| Formula | Symmetry | System | Method | Remark | Result | experiment |
|---|---|---|---|---|---|---|
| C1 Hf1 O1 Zr1 | P4/mmm | fixed HfZrCN cell | r2SCAN | - | mean distance to the nearest neighbour 2.302 Å; mean distance from the O site to its 6 nearest neighbours 2.306 Å | - |
| Mg5 O6 Zn1 | P-4m2 | - | HSE06 | - | lattice constant a 5.582 Å; lattice constant c 5.570 Å; density 2.707 g/cm³; mean distance to the nearest neighbour 1.968 Å; mean distance from Mg to its 4 nearest neighbours 1.969 Å | - |
| Al2 Pd1 Pt1 | Fm-3m | - | r2SCAN | - | phonon-limited resistivity at 300 K 10.4 μΩ cm | - |
| AlCu | Cm | - | PBEsol | - | electron-phonon coupling constant λ 0.226; electrons' mean free path at 300 K 19.28 nm | - |
| ZnMn3Te4 | R3m | - | LDA | not the ground state; doubtful: it includes the strain energy of another functional's geometry | formation energy 0.29 eV per atom | - |
| ordered BaZn2Al0.5Ga0.5Pb | Amm2 | - | PBEsol | - | theoretical band gap 0.00 eV | - |
| Bi1 Na1 O6 Sc2 | R3 | - | MACE-MPA-0 (machine-learned potential) | - | elastic constant C44 50.89 GPa; Poisson's ratio (Hill average) 0.300; longitudinal speed of sound in a polycrystal 6.022 km/s; transverse speed of sound in a polycrystal 3.216 km/s; elastic Debye temperature 452.4 K | - |
| Cu1 Rh2 V1 | Ama2 | - | r²SCAN+D3(BJ)-ATM+SOC | - | density of states within about 0.2 eV of the Fermi level 0.490 states/eV per atom | - |
| Pd1 V1 | P2/m | - | vdW-DF3-opt1 | - | volume 13.7 Å³ per atom | - |
| ordered Cd0.5Mg0.5S0.5Se0.5 | P-4m2 | - | HSE06 | - | theoretical band gap 2.69 eV | - |
| C4 Ti1 W3 | P-6m2 | - | PBEsol | - | spin polarisation near the Fermi level 22.30 % | - |
| r-boron nitride | R3m | under uniaxial strain of +1% in the [11-20] direction | LDA | - | theoretical band gap 3.89 eV | unstrained BN (3-layer polytype, R3m): optical gap = 5.95 eV (8 K, micro-photoluminescence) |
| Hg3 Mg3 Se4 Te2 | P3m1 | - | HSE06 | - | theoretical band gap 0.42 eV | - |
| Ag2BrI | P42cm | - | r²SCAN+D3(BJ) | without LO-TO splitting | highest zone-center phonon 244 cm⁻¹ | - |
| Al1 H1 K1 Sb1 | R3m | biaxially strained by +1% in the (0001) plane | r²SCAN+SOC | - | theoretical band gap 1.89 eV | - |
| rock-salt magnesium selenide | Fm-3m | strained +3.6% in shear between [110] and [001] | GW (G₀W₀@PBE) | - | theoretical band gap 2.76 eV | unstrained MgSe (zinc blende, F-43m): band gap = 4.05 eV (300 K) |
| SrPbTe2 | R-3m | - | PBEsol on HSE06 bands+SOC | - | electron mobility at 300 K (mean over directions) 158.8 cm²/(V s); electron mobility at 300 K (in the basal plane) 198.5 cm²/(V s); electron mobility at 300 K (along c) 79.30 cm²/(V s); hole mobility at 300 K (mean over directions) 68.61 cm²/(V s); hole mobility at 300 K (in the basal plane) 80.34 cm²/(V s); hole mobility at 300 K (along c) 45.15 cm²/(V s) | - |
| Ag1 Fe2 Ni3 | P4/mmm | - | LDA | - | volume 11.3 Å³ per atom | - |
| NiPtGe | F-43m | - | LDA | - | formation energy -0.29 eV per atom | - |
| HfGaAl2 | P4/mmm | - | PET-OMat-S (machine-learned potential) | - | volume 17.1 Å³ per atom | - |
| Br2 S2 Zr1 | C2/m | (001) in-plane biaxial strain of +2%, no out-of-plane cell relaxation | LDA | - | energy relative to the unstrained cell 5.741 meV/atom; mean in-plane stress, positive in tension 1.815 GPa | - |
| Al1 B1 N1 P1 | P3m1 | - | PBEsol on HSE06 bands+SOC | - | electron mobility at 300 K (mean over directions) 369.9 cm²/(V s); electron mobility at 300 K (in the basal plane) 307.1 cm²/(V s); electron mobility at 300 K (along c) 495.8 cm²/(V s); electron mobility at 300 K (in the strained plane, on average) 307.1 cm²/(V s); electron mobility at 300 K (normal to the strained plane) 495.8 cm²/(V s); hole mobility at 300 K (mean over directions) 192.7 cm²/(V s) | - |
| Al1 Cd1 Sb1 Se1 | R3m | (0001) in-plane biaxial strain of -3.6%, no out-of-plane cell relaxation | PET-OMat-S (machine-learned potential) | - | energy relative to the unstrained cell 28.07 meV/atom; mean in-plane stress, positive in tension -4.499 GPa | - |
| ferroelectric lithium metaniobate | R3c | strained +1.2% in shear between [0001] and [1-100] | MACE-MPA-0 (machine-learned potential) | - | energy relative to the unstrained cell 0.165 meV/atom; shear stress 0.396 GPa | - |
| ordered Sc0.75Al0.25N | Pm-3m | - | HSE06 | - | volume 10.7 Å³ per atom | - |
| Au1 Mg3 Pt2 | P4/mmm | (110) in-plane biaxial strain of +1.5%, no out-of-plane cell relaxation | HSE06 | - | density of states within about 0.2 eV of the Fermi level 0.217 states/eV per atom; energy relative to the unstrained cell 5.501 meV/atom; mean in-plane stress, positive in tension 3.347 GPa | - |
| Ca2CdNi2 | Immm | - | PET-OMat-S (machine-learned potential) | without LO-TO splitting | highest zone-center phonon 209 cm⁻¹ | - |
| ordered NaIn0.5Ga0.5Te2 | I-4 | - | PBEsol | - | elastic constant C13 19.47 GPa; elastic constant C33 17.36 GPa; elastic constant C44 9.45 GPa; Poisson's ratio (Hill average) 0.380; longitudinal speed of sound in a polycrystal 2.515 km/s; transverse speed of sound in a polycrystal 1.108 km/s | - |
| Sb2O2Se | I4/mmm | - | r2SCAN | - | volume 17.0 Å³ per atom | - |
| ZrTe2 | P21/m | - | MS0 | - | volume 29.3 Å³ per atom | - |
| Pd1 Se1 Sr2 | R-3m | - | HSE06 | - | theoretical smallest direct gap 0.918 eV | - |
| ordered Ta2W0.5Mo0.5Ag | Amm2 | - | AM05 | - | density of states within about 0.2 eV of the Fermi level 0.787 states/eV per atom | - |